Calculated properties

Pd<sub>3</sub>Si (Pnma)
functional: RPBE
energy of formation: -0.59 eV/atom
observed: formation enthalpy -253 kJ/mol (298 K)

B2 GaRu
functional: PBE0
energy of formation: -0.46 eV/atom
observed: formation enthalpy -70.8 kJ/mol (give or take 0.024, by direct synthesis calorimetry)

TlAsSe2 (P21/c)
functional: OFR2
energy of formation: -0.25 eV/atom

Ba<sub>6</sub>Al<sub>4</sub>B<sub>14</sub>O<sub>33</sub> (P-1)
functional: HSE06+D3
energy of formation: -2.91 eV/atom

Magnéli phase V<sub>5</sub>O<sub>9</sub> (P-1)
functional: PBE+U
energy of formation: -2.47 eV/atom
observed: formation enthalpy -2.512 eV/atom (powder, 298.15 K, combustion calorimetry)

Os<sub>2</sub>RbO<sub>6</sub> (Fd-3m)
functional: r2SCAN+rVV10, corrected for spin-orbit coupling
energy of formation: -1.37 eV/atom

Heusler AlTiNi<sub>2</sub>
functional: vdW-DF2
energy of formation: -0.62 eV/atom

α-aluminium oxide
functional: BEEF-vdW
energy of formation: -3.02 eV/atom
observed: formation enthalpy -1675.7 kJ/mol (rhombohedral, 298 K)

LaVO4 (P21/c)
functional: PBEsol
energy of formation: -3.08 eV/atom

B2 AgMg (Pm-3m)
functional: PBE+D3
energy of formation: -0.27 eV/atom
observed: formation enthalpy -9.2 kcal/mol (298 K)

titanium dibromide (P-3m1)
functional: optB88-vdW
energy of formation: -1.15 eV/atom
observed: formation enthalpy -398 kJ/mol (CdI2 type)

Rb<sub>3</sub>Ti<sub>3</sub>O<sub>20</sub>P<sub>5</sub> (Pca2<sub>1</sub>)
functional: LAK
energy of formation: -2.79 eV/atom

Heusler Rh2MnSn (Fm-3m)
functional: r2SCAN+rVV10, corrected for spin-orbit coupling
energy of formation: -0.61 eV/atom

Zn<sub>2</sub>MoO<sub>7</sub>Se (P2<sub>1</sub>)
functional: HSE06+D3
remark: D3 may have made this false
energy of formation: -1.50 eV/atom

antifluorite K2O (Fm-3m)
functional: vdW-DF-cx
energy of formation: -1.13 eV/atom
observed: formation enthalpy -361.5 kJ/mol (298 K)

Sn<sub>3</sub>Hf<sub>5</sub> (P6<sub>3</sub>/mcm)
functional: revPBE+D3
energy of formation: -0.46 eV/atom

Ba2NiWO6 (Fm-3m)
functional: HSE06
energy of formation: -2.51 eV/atom

calcium tantalum oxynitride (Pmc2<sub>1</sub>)
functional: r2SCAN0
energy of formation: -2.69 eV/atom

Sr5Nb4O15 (P-3c1)
functional: PBE
energy of formation: -2.94 eV/atom

CsCl-type cesium iodide
functional: BEEF-vdW, with its ensemble's spread
energy of formation: -1.61 eV/atom
observed: formation enthalpy -337 kJ/mol (298 K)

antimony selenoiodide (Pnma)
functional: r2SCAN-L
energy of formation: -0.35 eV/atom
observed: formation enthalpy -22.3 kcal/mol, or -0.322 eV/atom (vapour pressure measurement)

paraelectric SbSI (Pnma)
functional: r2SCAN, corrected for spin-orbit coupling
energy of formation: -0.35 eV/atom
observed: SbSI (phase not stated): formation enthalpy -25.4 kcal/mol (vapour pressure measurement)

M'-YTaO4 (P2/c)
functional: PBE+D3
energy of formation: -3.32 eV/atom
observed: formation enthalpy -3.571 eV/atom (M' monoclinic, powder, 298 K, oxide melt solution calorimetry with literature oxide enthalpies)

calcite-type ferric borate (R-3c)
functional: PBE
energy of formation: -1.77 eV/atom